{"formula": "O2Sc6TaV", "sg": "Fm-3m, No. 225", "xc": "hybrid DFT (HSE06)", "DOS near EF (about ±0.2 eV) [states/eV per atom]": 0.626, "spin polarization P close to the Fermi level [%]": -29.74, "highest spin moment of any atom [Bohr magnetons]": 3.175}
{"formula": "PSiTe2Ti2", "sg": "P-4m2, No. 115", "xc": "r²SCAN-L", "DOS near EF (about ±0.2 eV) [states/eV per atom]": 0.328}
{"formula": "CuMoTi", "sg": "P4/nmm, No. 129", "xc": "AM05", "DOS near EF (about ±0.2 eV) [states/eV per atom]": 0.541}
{"formula": "GeMn2Pt", "sg": "P4/mmm, No. 123", "case": "uniaxially strained by -2.4% along [100]", "xc": "optB86b-vdW+SOC", "DOS near EF (about ±0.2 eV) [states/eV per atom]": 0.817, "highest spin moment of any atom [Bohr magnetons]": 3.052, "maximum absolute m_orb over all atomic sites [Bohr magnetons]": 0.039}
{"formula": "D019 MoRh3", "sg": "P63/mmc, No. 194", "xc": "DFT (r2SCAN)", "DOS near EF (about ±0.2 eV) [states/eV per atom]": 0.799}
{"formula": "Mo2Nb4Ta3", "sg": "P-3m1, No. 164", "xc": "DFT (LDA)", "DOS near EF (about ±0.2 eV) [states/eV per atom]": 1.035}
{"formula": "PtWZr6", "sg": "I4/mmm, No. 139", "case": "in the unit cell of Nb6WPt", "xc": "DFT-PBEsol", "DOS near EF (about ±0.2 eV) [states/eV per atom]": 1.061}
{"formula": "Co4GaY", "sg": "F-43m, No. 216", "xc": "LDA+SOC", "DOS near EF (about ±0.2 eV) [states/eV per atom]": 1.543, "highest spin moment of any atom [Bohr magnetons]": 1.037, "maximum absolute m_orb over all atomic sites [Bohr magnetons]": 0.087, "expt.": "Co4GaY (alloy, P6/mmm): ordered moment = 0.9 μB (for Co, 293 K, neutron powder diffraction)"}
{"formula": "AgCuIn2", "sg": "Pm, No. 6", "xc": "HISS", "DOS near EF (about ±0.2 eV) [states/eV per atom]": 0.287}
{"formula": "Ba2InNa", "sg": "Fm-3m, No. 225", "xc": "r²SCAN+D4", "DOS near EF (about ±0.2 eV) [states/eV per atom]": 0.949, "average band velocity magnitude at EF [10⁵ m/s]": 2.578}
{"formula": "Cu5S4Te", "sg": "R3m", "xc": "rVV10", "DOS near EF (about ±0.2 eV) [states/eV per atom]": 0.792}
{"formula": "YPdP", "sg": "P63/mmc", "xc": "AM05", "remark": "doubtful", "DOS near EF (about ±0.2 eV) [states/eV per atom]": 0.375}